Calculations on ordered Hg0.5Cd0.5Se0.5Te0.5(11-20) surface [R3m, rhombohedral] (d_slab = 6.8 Å) with HSE06 yield a calculated smallest direct gap of 1.771 eV.

Calculations on the (010) surface of Bi3Sb [Cm] (9.1 Å film) with PBE (remark: doubtful: the gap is so narrow that the bands may be crossed or inverted) yield a calculated smallest direct gap of 0.360 eV.

With HSE06, we obtain for a sheet of In2SeS [Pm] (1 layer) a calculated smallest direct gap of 2.663 eV.

With RPBE, we obtain for K2PtH4 [I4/mmm, tetragonal] a calculated smallest direct gap of 2.872 eV.

With PBEsol, we obtain for β-silicon nitride [P6_3/m, hexagonal] a calculated smallest direct gap of 4.173 eV. In the lab, Si3N4 (c (cubic), Fd-3m) shows a band gap of 4.8 eV.

Calculations on the (010) surface of InAl3As4 [Cm] (8.2 Å film) with HSE06@PBE yield a calculated smallest direct gap of 2.160 eV.

Calculations on ordered Mg0.5Cd0.5S(11-20) surface [R3m, rhombohedral] (d_slab = 4.1 Å) with r²SCAN yield a calculated smallest direct gap of 3.274 eV.

With rSCAN, we obtain for Ba3In2O6 [I4/mmm, tetragonal] a calculated smallest direct gap of 1.939 eV.

With optB86b-vdW, we obtain for CaGaGeH [P3m1, trigonal] a calculated smallest direct gap of 0.904 eV.

With LDA, we obtain for Si3CGe2(11-20) surface [P3m1, trigonal] (d_slab = 3.6 Å) a calculated smallest direct gap of 0.701 eV.

With PBEsol, we obtain for Cd2P3I(001) surface [C2/c, monoclinic] (d_slab = 7.4 Å) (remark: doubtful: a missing or small moment may come from starting with too little spin, or none) a calculated smallest direct gap of 0.369 eV. Experimentally, bulk Cd2P3I (Cc) has a band gap of 1.83 eV.

With PBE, we obtain for an atomically thin sheet of WSSe [Cm, monoclinic] (1 ML) a calculated smallest direct gap of 1.695 eV. Experimentally, WSSe (alloy, P63/mmc) has an optical gap of 1.77 eV (1 layer, micro-photoluminescence peak).

With LDA, we obtain for wurtzite-derived zinc silicon nitride(100) surface (d_slab = 13.1 Å) a calculated smallest direct gap of 2.231 eV.

Calculations on ordered Cd0.5Zn0.5S0.5Se0.5 [P3m1, trigonal] with HSE06@PBE yield a calculated smallest direct gap of 1.438 eV. In experiments on Cd0.5Zn0.5S0.5Se0.5 (wurtzite, P63mc), the band gap is 2.43 eV (film, 300 K, optical transmission).

With PBEsol, we obtain for AlGa5P6(010) surface [Cm, monoclinic] (d_slab = 11.7 Å) a calculated smallest direct gap of 1.615 eV.

With HSE06@PBE, we obtain for an atomically thin sheet of Bi2SSe2 [R-3m, rhombohedral] (1 ML) a calculated smallest direct gap of 1.746 eV.

With LDA, we obtain for the (11-20) surface of ScGaN2 [P3m1] (5.1 Å film) a calculated smallest direct gap of 1.423 eV.

Calculations on a sheet of BiSb3Se2Te4 [Pm] (1 layer) with HSE06@PBE yield a calculated smallest direct gap of 1.284 eV.

Calculations on an atomically thin sheet of gallium(II) sulfide [R-3m, rhombohedral] (2 monolayers) with r2SCAN+D3(BJ) yield a calculated smallest direct gap of 2.639 eV. Experimentally, GaS (3-layer polytype, R-3m) has a band gap of 2.55 eV (film, room-temperature photoluminescence).

With rVV10, we obtain for Hf2ZrS2Se4 [Cm, monoclinic] a calculated smallest direct gap of 1.242 eV.

Calculations on ordered In0.5Al0.5As0.5Sb0.5(11-20) surface [R3m, rhombohedral] (d_slab = 8.6 Å) with PBEsol yield a calculated smallest direct gap of 1.031 eV.

Calculations on alpha-quartz SiO2 [P3121] with optB88-vdW yield a calculated smallest direct gap of 5.937 eV. When SiO2 (P42/mnm) is measured, the optical gap is 8.75 eV (single crystal, 290 K, optical absorption threshold).

With HSE06, we obtain for an atomically thin sheet of TlGaSeTe [P3m1, trigonal] (1 ML) a calculated smallest direct gap of 2.003 eV.

With HSE06, we obtain for orthorhombic sodium tantalate(001) surface [Pnma, orthorhombic] (d_slab = 10.9 Å) a calculated smallest direct gap of 4.415 eV. Measurements on bulk NaTaO3 (Pnma) find an optical gap of 4.0 eV (at room temperature, from the onset of optical absorption).